Formula; Symmetry; Method; Remark; Result; observed
cubic cadmium monoxide; Pm-3n, #223; LDA; without LO-TO splitting; maximum zone-center phonon frequency (no LO-TO splitting) 565 cm-1; CdO (rocksalt, Fm-3m): highest zone-centre phonon = 262 cm⁻¹ (infrared measurements)
K2Y2SeS3; Cm; PBEsol; doubtful: it relaxed to a cell whose proportions differ from the given one's by over 8%; ε(0) 12.5; -